Simulation summary

Within HSE12s, In4CdZn3Mg4 [P-43m, cubic] is found to have a calculated band gap of 0.00 eV.
GeSi3 [P-4m2, tetragonal] (+1.5% (001) biaxial strain) was studied in r²SCAN (remark: doubtful: two programs disagree under PBEsol), where its lattice thermal conductivity along the c axis at 300 K equals 66.41 W/(m K). Experiment gives Si0.75Ge0.25 (alloy, amorphous) a thermal conductivity of 0.76 W/(m K) (298 K, cross-plane, sputtered film).
MgAs2 [I4_122, tetragonal] was studied in GGA-PBEsol (remark: doubtful), where its mean electronic relative permittivity equals 11.92, its mean lattice thermal conductivity at 300 K equals 3.986 W/(m K), its lattice thermal conductivity across the c axis at 300 K equals 3.363 W/(m K), its lattice thermal conductivity along the c axis at 300 K equals 5.232 W/(m K), its mean lattice thermal conductivity at 300 K with a single isotope of each element equals 4.010 W/(m K) and its long-wavelength refractive index (mean over directions) equals 3.452.
In4MgAs4Se [R3m, rhombohedral] was studied in GW (G0W0 from r2SCAN), where its calculated smallest direct gap equals 0.522 eV.
Within HSE06, InBa5 [P4/mmm, tetragonal] is found to have a calculated band gap of 0.00 eV.
alpha-titanium [P6_3/mmc, hexagonal] (-2.4% [1-100] uniaxial strain) was studied in GGA-PBEsol, where its density of states within about 0.2 eV of the Fermi level equals 1.149 states/eV per atom, its mean Fermi velocity equals 2.673 10⁵ m/s, its Drude plasma energy (mean over directions) equals 3.945 eV, its resistivity times mean free path, ρλ (mean over directions) equals 11.03 10⁻¹⁶ Ω m², its energy relative to the unstrained cell equals 4.658 meV/atom and its uniaxial stress, positive in tension equals -3.260 GPa. In the lab, unstrained Ti (P63/mmc) shows a plasma energy of 2.52 eV (Drude fit by eye to infrared optical constants).
Within rev-vdW-DF2, Ti5CN4 [P-6m2] is found to have a magnetic moment of 0.12 μB per atom.
TaTi2CN2 [Imm2, orthorhombic] was studied in LDA (VWN), where its density of states within about 0.2 eV of the Fermi level equals 0.374 states/eV per atom.
Within r²SCAN, Ta2Ti2N3 [I4/mmm, tetragonal] is found to have a density of 10.56 g/cm³, a mean distance to the nearest neighbour of 2.122 Å, a lattice constant a of 4.300 Å, a lattice constant c of 8.503 Å and a mean distance from the Ta site to its 4 nearest neighbours of 2.138 Å.
Within QSGW, zinc oxide [P3m1, trigonal] is found to have a calculated smallest direct gap of 3.842 eV. In the lab, ZnO (P63mc) shows a band gap of 3.3 eV (298 K).
Within r²SCAN, InAlPAs [R3m] is found to have a lattice constant a of 4.096 Å, a lattice constant c of 20.02 Å, a density of 4.243 g/cm³, a mean distance to the nearest neighbour of 2.433 Å, a shortest distance from In to its first shell of neighbours of 2.532 Å and a longest distance from In to its first shell of neighbours of 2.641 Å.
MgTiAu2Si2 [P-6m2] was studied in r2SCAN-L (remark: doubtful: it includes the strain energy of another functional's geometry), where its formation energy equals -0.38 eV per atom.